Calculated properties

Q: What does LDA give for barium chromate(V) [R-3m]?
A: The net moment is 0.15 μB per atom.

Task: estimate the r2SCAN+D4 result for delta3-molybdenum mononitride.
Answer: net moment 0.00 μB per atom

Q: What does OFR2 give for trinickel phosphide [I-4]?
A: The net moment is 0.00 μB per atom.

Task: estimate the revPBE result for 6H-B Ba3NiSb2O9 (remark: in its own antiferromagnetic order).
Answer: net moment 0.00 μB per atom

Q: What does r2SCAN give for B19 TiPd [Pmma] (remark: in its own antiferromagnetic order)?
A: The net moment is 0.00 μB per atom.

Task: estimate the revTPSS result for nickelous sulfate [Cmcm] (remark: in its own antiferromagnetic order).
Answer: net moment 0.00 μB per atom

Task: estimate the PBE0 result for cubic vanadium(III) nitride (remark: in its own antiferromagnetic order).
Answer: net moment 0.00 μB per atom

Q: What does optB86b-vdW give for rutile osmium(IV) oxide?
A: The net moment is 0.00 μB per atom.

Q: What does rVV10 give for skutterudite CeRu4Sb12?
A: The net moment is 0.00 μB per atom.

Q: What does BEEF-vdW give for hcp Y [P63/mmc]?
A: The net moment is 0.00 μB per atom.

Experiment gives NiCr2O4 (Fd-3m) a saturation moment per atom of 0.043 μB (spinel).
Task: estimate the r2SCAN+D4 result for NiCr2O4 [Fd-3m] (remark: in its own antiferromagnetic order).
Answer: net moment 0.00 μB per atom

Experimentally, Fe0.25Pt0.75 (alloy, Fm-3m) has a saturation moment per atom of 0.94 μB (4.2 K, magnetization).
Task: estimate the PBE0 result for isoferroplatinum (FePt3).
Answer: net moment 1.36 μB per atom

When LiFePO4 (Pnma) is measured, the saturation moment per atom is 0.6286 μB (orthorhombic olivine, single crystal, in a saturating field, 5 K, pulsed-field magnetization).
Task: estimate the HSE06 result for lithium iron(II) phosphate [Pnma] (remark: in its own antiferromagnetic order).
Answer: net moment 0.00 μB per atom

When Fe3C (Pnma) is measured, the saturation moment per atom is 1.2 μB (cementite, 291 K, average per Fe atom at 18 C).
Q: What does AM05 give for cohenite (triiron carbide)?
A: The net moment is 1.21 μB per atom.

Task: estimate the optB88-vdW result for columbite-type nickel(II) niobate (remark: in its own antiferromagnetic order).
Answer: net moment 0.00 μB per atom

Q: What does HSEsol give for Ti2AlC MAX phase [P63/mmc]?
A: The net moment is 0.00 μB per atom.

In experiments on Rh2FeSn (I4/mmm), the saturation moment per atom is 0.76 μB (tetragonally distorted Heusler, from low-field study).
Task: estimate the r2SCAN result for Rh2FeSn [I4/mmm].
Answer: net moment 1.03 μB per atom

Q: What does rVV10 give for A15 V3Ge [Pm-3n]?
A: The net moment is 0.00 μB per atom.

Measurements on CuS0.5O2.5 (alloy, C2/m) find a saturation moment per atom of 0.0575 μB (along b, 1.5 K, neutron diffraction).
Task: estimate the HSE06 result for dolerophanite (copper(II) oxysulfate) (remark: in its own antiferromagnetic order).
Answer: net moment 0.00 μB per atom

Q: What does r2SCAN+U give for PbFeO(BO3) [Pnma] (remark: in its own antiferromagnetic order)?
A: The net moment is 0.00 μB per atom.

Q: What does revPBE+D3 give for 1T-VSe2 [P-3m1] (remark: in its own antiferromagnetic order)?
A: The net moment is 0.00 μB per atom.

Experiment gives Fe2O3 (R-3c) a saturation moment per atom of 0.002 μB (α (hematite), in a saturating field, along perpendicular to [111], weak ferromagnetic moment of canted antiferromagnet).
Task: estimate the HSE06 result for α-diiron trioxide (remark: in its own antiferromagnetic order).
Answer: net moment 0.00 μB per atom

Experimentally, Er (P63/mmc) has a saturation moment per atom of 9.1 μB (0 K).
Task: estimate the PBE result for Er [P63/mmc] (remark: 4f moments left out).
Answer: net moment 0.00 μB per atom

Task: estimate the rev-vdW-DF2 result for spinel LiTi2O4 [Fd-3m].
Answer: net moment 0.00 μB per atom